* CsRbPdCl$_6$ (F$\bar{4}$3m, no. 216): DFT (PBEsol) computed widest gap near the Fermi level 1.270 eV, computed gap between filled and empty levels 1.270 eV
* quartz (SiO$_2$) (P3$_2$21, no. 154), B at the Si position (B$_\text{Si}$), 1 of 9 replaced: LAK computed widest gap near the Fermi level 6.101 eV, computed gap between filled and empty levels 0.111 eV; vs experiment: undoped SiO2 (quartz, P3121): band gap 9.0 eV (approximate)
* Li$_4$H$_3$ZnN$_3$ (Imm2, no. 44): HSE03 computed widest gap near the Fermi level 3.116 eV, computed gap between filled and empty levels 3.116 eV
* In$_3$Al$_5$N$_8$ (Pm, no. 6), neutral N-site vacancy (V$_\text{N}$) (site 6 of 8), 32-atom supercell: DFT (PBE) (remark: doubtful) computed widest gap near the Fermi level 1.970 eV
* SnSi$_5$C$_6$ (P3m1, no. 156), neutral H interstitial defect (H$_\text{i}$), 48-atom supercell: DFT (PBEsol) computed widest gap near the Fermi level 1.032 eV, computed gap between filled and empty levels 0.000 eV
* rutile GeO$_2$, B at the Ge position (B$_\text{Ge}$), 1 of 8 replaced: HSE06 hybrid DFT computed widest gap near the Fermi level 2.880 eV, computed gap between filled and empty levels 0.000 eV, net spin moment of the cell 0.996 μB, largest spin moment on one atom 0.271 μB; vs experiment: undoped GeO2 (rutile, P42/mnm): band gap 4.68 eV
* LaY$_2$LuO$_6$ (P3m1, no. 156), Sn at the Lu position (Sn$_\text{Lu}$), 1 of 4 replaced: B3LYP (remark: doubtful) computed widest gap near the Fermi level 2.090 eV, net spin moment of the cell 1 μB, largest spin moment on one atom 0.364 μB
* Mo$_2$S$_3$Se (R3m, no. 160): optB88-vdW computed widest gap near the Fermi level 0.674 eV, computed gap between filled and empty levels 0.674 eV; vs experiment: Mo2S3Se (alloy, P63/mmc): optical gap 1.79 eV (1 layer, photoluminescence)
* AlBAs$_2$ (I2$_1$2$_1$2$_1$, no. 24): HSEsol computed widest gap near the Fermi level 1.512 eV, computed gap between filled and empty levels 1.512 eV
* Mg$_2$SnGeO$_6$ (R3, no. 146), Si at the Ge position (Si$_\text{Ge}$), 1 of 4 replaced: PBE0@PBE computed widest gap near the Fermi level 5.726 eV, computed gap between filled and empty levels 5.726 eV
* ZrHf$_2$N$_4$ (R3m, no. 160), O at the N position (O$_\text{N}$) (site 3 of 4), with 12.5% oxygen: rSCAN computed widest gap near the Fermi level 1.239 eV, computed gap between filled and empty levels 0.000 eV
* orthorhombic CrVO$_4$ (Cmcm, no. 63), Hf at the vanadium position (Hf$_\text{V}$), with 16.7% hafnium: r2SCAN meta-GGA computed widest gap near the Fermi level 1.325 eV, computed gap between filled and empty levels 0.000 eV; vs experiment: CrVO4 (Cmcm): optical gap 2.62 eV (from a Tauc plot for direct transitions, at room temperature, by optical absorption, on a pressed polycrystalline pellet)
* Ti3MnO8 (P63mc), Ta substituting for Ti, 1 in 6: B3LYP (remark: doubtful) computed widest gap near the Fermi level 2.868 eV
* GaGeTe, freestanding sheet: RPBE computed widest gap near the Fermi level 0.807 eV, computed gap between filled and empty levels 0.807 eV
* Ga$_5$As$_3$Sb$_2$ (Cm, no. 8), neutral Sb-on-As antisite defect (Sb$_\text{As}$) (site 1 of 3), 30-atom supercell: PBEsol0 computed widest gap near the Fermi level 1.841 eV, computed gap between filled and empty levels 1.841 eV; vs experiment: GaAs0.6Sb0.4 (alloy, F-43m): band gap 0.95 eV (298 K, E0 transition; flash-evaporated films and bulk samples, optical measurement)
* Li$_2$TaNbO$_6$ (R$\bar{3}$, no. 148), Hf at the Ta position (Hf$_\text{Ta}$), 1 of 4 replaced: DFT (PBEsol) computed widest gap near the Fermi level 2.814 eV, computed gap between filled and empty levels 0.000 eV
* zinc-blende AlAs (F-43m): PBE0@PBE computed widest gap near the Fermi level 3.113 eV, computed gap between filled and empty levels 3.113 eV; vs experiment: band gap 2.15 eV (zincblende, 300 K, indirect)
* Sn$_2$GeSiO$_8$ (C2/m, no. 12): HSE06@PBE computed widest gap near the Fermi level 3.585 eV, computed gap between filled and empty levels 3.585 eV
* CdZn$_5$Te$_6$ (P1, no. 1), neutral Te-site vacancy (V$_\text{Te}$) (site 5 of 6), 24-atom supercell: DFT-LDA computed widest gap near the Fermi level 1.042 eV, computed gap between filled and empty levels 1.042 eV
* A-type Y$_2$O$_3$ (P$\bar{3}$m1, no. 164), at a (0001) biaxial strain of +1%: DFT (PBEsol) computed widest gap near the Fermi level 3.981 eV, computed gap between filled and empty levels 3.981 eV; vs experiment: unstrained Y2O3 (Ia-3): band gap 5.6 eV (approximate)
* MoW$_3$S$_8$ (Imm2, no. 44): HSE06@PBE computed widest gap near the Fermi level 1.350 eV, computed gap between filled and empty levels 1.350 eV; vs experiment: Mo0.25W0.75S2 (alloy, P63/mmc): optical gap 1.9 eV (1 layer, reflectance contrast at room temperature)
* Cd5ZnS6 (P3m1), neutral S vacancy (site 4 of 6), 48-atom cell: DFT (PBEsol) computed widest gap near the Fermi level 0.939 eV, computed gap between filled and empty levels 0.939 eV
* ReNCl$_4$ (I4, no. 79), C at the N position (C$_\text{N}$), 1 of 4 replaced: HSE06 hybrid DFT computed widest gap near the Fermi level 0.541 eV, computed gap between filled and empty levels 0.000 eV, net spin moment of the cell 1 μB, largest spin moment on one atom 0.255 μB
* hexagonal diamond Si (P6$_3$/mmc, no. 194), substitutional B (B$_\text{Si}$), 1 of 36 replaced: optB86b-vdW computed widest gap near the Fermi level 0.379 eV, computed gap between filled and empty levels 0.000 eV; vs experiment: undoped Si (4-layer polytype, P63/mmc): band gap 1.2 eV (optical transmission)
* Li3NbS2Te2 (Cmm2), neutral S-on-Te antisite, 32-atom cell: HSE06@PBE computed widest gap near the Fermi level 2.092 eV, computed gap between filled and empty levels 2.092 eV
* GeSi$_2$N$_4$ (Pm, no. 6), neutral Ge-on-Si antisite defect (Ge$_\text{Si}$) (site 1 of 4), 28-atom supercell: HSE06@PBE computed widest gap near the Fermi level 4.973 eV, computed gap between filled and empty levels 4.973 eV
* Hg2Zn3S5 (Cm), neutral S vacancy (site 3 of 5), 30-atom cell: DFT (PBE) computed widest gap near the Fermi level 0.594 eV, computed gap between filled and empty levels 0.594 eV
* AlBN$_2$, Ge at the B position (Ge$_\text{B}$) in a sheet, 1 of 8 replaced: RPBE computed widest gap near the Fermi level 1.946 eV, computed gap between filled and empty levels 0.645 eV
* cubic Na3SbSe4 (I-43m), S substituting for Se, 1 in 16: PBE0@PBE (remark: doubtful) computed widest gap near the Fermi level 2.562 eV
* Sn$_2$ZrPtS$_4$Se$_4$, neutral Sn-on-Se antisite defect (Sn$_\text{Se}$) (next to 1 Pt and 2 Sn) in a sheet, 36-atom supercell: DFT (PBEsol) computed widest gap near the Fermi level 0.551 eV, computed gap between filled and empty levels 0.551 eV
* 2H-MoS$_2$ (P6$_3$/mmc, no. 194), P at the S position (P$_\text{S}$), (0001)-oriented, in-plane biaxial strain of +0.75%, 1 of 16 sites doped: vdW-DF-cx computed widest gap near the Fermi level 0.405 eV, computed gap between filled and empty levels 0.000 eV
* InGaPAs (Cm, no. 8): r2SCAN meta-GGA computed widest gap near the Fermi level 0.509 eV, computed gap between filled and empty levels 0.509 eV